Simulation summary

- Cr4NbTa in F-43m: DFT (LDA) atomic volume 13.1 Å3/atom
- Ag2IrPd5 in P2/m: DFT-r2SCAN atomic volume 15.3 Å3/atom
- B8 BaO: r2SCAN+D3(BJ) atomic volume 20.3 Å3/atom
- W4TeSe7 in Cm: r2SCAN+rVV10 atomic volume 21.3 Å3/atom
- BaBi in P-6m2: DFT-r2SCAN atomic volume 45.9 Å3/atom
- ScZn2 in P-3m1: optB86b-vdW atomic volume 16.8 Å3/atom
- Al2NP in P3m1, +0.5% biaxial strain in the (0001) plane: DFT-r2SCAN atomic volume 15.1 Å3/atom
- CoIrMnSn in Pmmm: MS-B86bl (remark: doubtful: it relaxed to a cell whose proportions differ from the given one's by over 8%) atomic volume 14.6 Å3/atom
- CuLaNiY in Amm2: DFT-r2SCAN atomic volume 22.3 Å3/atom
- Mo3Ta in Immm: PET-OMat-S (machine-learned potential) atomic volume 16.3 Å3/atom
- Zn2GaPN4 in I-4, +3% biaxial strain in the (001) plane: PET-MAD-S 1.6 (machine-learned potential) atomic volume 10.9 Å3/atom
- CaH6LuNa in P-6, -0.5% biaxial strain in the (0001) plane: r2SCAN+SOC atomic volume 10.6 Å3/atom
- CuNb2 in I4/mcm: SevenNet-0 (machine-learned potential) atomic volume 16.2 Å3/atom
- CSi in Pnnm: Tersoff (force field) atomic volume 10.4 Å3/atom; vs expt.: CSi (R3m): volume 10.33 Å³/atom (diffraction)
- CsSbO2 in C2/c: PET-OMat-S (machine-learned potential) atomic volume 25.6 Å3/atom
- Ba2CdO6Te in R-3: SevenNet-0+D3(BJ) (machine-learned potential) atomic volume 14.9 Å3/atom